We ran DFT-r2SCAN on Gd12Ga4O23 (Pm) (remark: the magnetic order is undecided) and found that its maximum local magnetic moment is 6.87 Bohr magnetons, its magnetisation μ0M is 0.00 T and its FM stabilisation energy against the most favourable competing order is -3 meV per magnetic atom. We ran DFT-HSE06 on Li2CdSiS4 (I-42m) and found that its calculated smallest direct band-gap energy Eg,dir is 2.48 eV and its calculated band-gap energy (incl. SOC) is 2.43 eV. Experimentally, Li2CdSiS4 (Pmn21) has a band gap of 3.76 eV. Experimentally, Li2CdSiS4 (orthorhombic, Pmn21) has a band gap of 3.76 eV. When the (210) surface of Bi2ZrO5 (Pnma) is calculated with DFT-r2SCAN, the E_surf is 0.70 J/m^2. When Al2GeSe (I-42d) is calculated with HSE06+D3, the calculated smallest direct band-gap energy Eg,dir is 1.95 eV, the calculated band-gap energy (incl. SOC) is 1.73 eV, the ρ is 3.72 g/cc and the formation energy ΔEcp relative to the most competing phases is 46 meV per atom. When a (121) slab of CsTcO4 (cesium pertechnetate) (Pbcn) is calculated with r2SCAN+rVV10 (remark: perhaps lowered by a distortion), the E_surf is 0.19 J/m^2. We ran DFT-PBEsol on the (107) surface of YNi3P3 (I4/mmm) (no spin) and found that its E_surf is 1.15 J/m^2. We ran DFT-r2SCAN on NaGdRu3Si3 (P4/nmm) and found that its shear modulus G is 53 GPa and its elastic modulus (E) is 134 GPa. We ran DFT-r2SCAN on Ba3Sc2W2O12(100) surface (Pn-3m) and found that its E_surf is 2.65 J/m^2. We ran r2SCAN+rVV10 on MnSnO4 (Pbcn) and found that its maximum local magnetic moment is 2.48 Bohr magnetons, its magnetisation μ0M is 0.00 T and its FM stabilisation energy against the most favourable competing order is -13.1 meV per magnetic atom. We ran HSEsol on Cs24Sn7As2Te23 (P1) and found that its calculated bandgap energy is 1.05 eV. When La4IrIn12 (Im-3m) (face: (1 0 0)) is calculated with DFT-r2SCAN, the area-weighted mean surface energy from the Wulff construction is 0.93 J/m^2, the equilibrium crystal shape (ECS) flatness is 1, the elongation of the Wulff shape is 1, the sphericity of the equilibrium crystal shape is 0.97, the formation energy at a particle size of 5 nm is -0.420 eV/atom and the area fraction of {100} facets in the Wulff shape is 24 %. We ran DFT-PBEsol on Zr3V2Si3C(21-30) surface (P6_3/mcm) and found that its workfunction is 4.47 eV. We ran DFT-r2SCAN on Cu2P (Fm-3m) and found that its K0 is 132 GPa. When CoZn (P4/mmm) is calculated with DFT-r2SCAN, the calculated bandgap energy is 0.00 eV. When SrZnSi (P-6m2) is calculated with DFT-r2SCAN, the shear modulus G is 41 GPa and the elastic modulus (E) is 98 GPa. When Ac5Mg2AlSi2N10 (P2_1/m) is calculated with r2SCAN+rVV10, the magnetic moment is 0.00 μ_B/atom. We ran PET-MAD corrected by r2SCAN, by classical dynamics on Y3Bi5O12 (I-43m) (element: O, temperature: 1200, vacancies: 2) and found that its log10 O self-diffusivity (or upper limit) in MD simulations with a DFT-corrected force field at T = 1200 K and 2% O-site vacancy concentration is -6.65 cm²/s and its base-10 logarithm of the partial ionic conductivity of oxygen at 1200 K with 2% of O sites unoccupied (value or upper bound) is -1.62 log₁₀ of S/cm. When the (011) surface of orthorhombic Mn2B (Fddd) is calculated with DFT-r2SCAN, the workfunction is 4.08 eV. We ran vdW-DF-cx on Pt8Cu7In3 (Cmmm) and found that its formation enthalpy is -0.27 eV/atom. When CaY7Si8Te24(0001) surface (P312) is calculated with r2SCAN+rVV10, the workfunction is 6.02 eV. When GdBi11Ge12Te36 (P321) is calculated with r2SCAN+rVV10 (remark: the magnetic order is undecided), the maximum local magnetic moment is 7.05 Bohr magnetons, the magnetisation μ0M is 0.04 T and the FM stabilisation energy against the most favourable competing order is 0.0 meV per magnetic atom. When Hf3TaSi4As4(001) surface (P4mm) is calculated with the study of adsorption in HSE06+D4 (starting from r2SCAN's structures), the energy change on hydrogen adsorption using the HSE06 hybrid functional with Grimme's D4 dispersion is -0.53 eV, the energy of adsorption of OH from the D4-corrected HSE06 hybrid functional is 0.05 eV and the HSE06+D4 adsorption energy difference ΔE_H* − ΔE_OH* is -0.59 eV. When GaAlSb2 (P-4m2) is calculated with a search for surface states (r2SCAN+rVV10) (remark: may differ on a face or cut of like energy), the calculated surface Eg with a semi-local functional is 0.73 eV. When Pb2La15Ga2Al13O48 (R3) is calculated with r2SCANh, the volume is 11.2 Å³/atom. We ran DFT-r2SCAN on Na7Pr16InAlRu7O48 (P-1) and found that its formation enthalpy is -2.65 eV/atom. When La4CuGaAs2F2 (C2/m) is calculated with DFT-r2SCAN, the ρ is 6.17 g/cc, the formation energy ΔEcp relative to the most competing phases is 30 meV per atom, the E_coh is 5.06 eV/atom and the DOS at EF is 0.29 per eV per atom. When NaBaScWO6 (F-43m) is calculated with DFT-r2SCAN, the shear modulus G is 88 GPa and the elastic modulus (E) is 224 GPa. When Sc2Zr3Ir3Cu2Sn2Sb3 (Imm2) is calculated with r2SCANh, the magnetic moment is 0.00 μ_B/atom. When Ba3Pt7Au8(10-10) surface (P-62m) is calculated with DFT-r2SCAN, the E_surf is 1.16 J/m^2. When CaMgS2 (R-3m) is calculated with DFT-r2SCAN, the volume is 20.3 Å³/atom. We ran HSEsol on Cd7Zn24GaPTe31 (R3m) and found that its volume is 28.9 Å³/atom. We ran DFT-r2SCAN on SiPoO4(101) surface (I4_1/amd) and found that its E_surf is 0.75 J/m^2.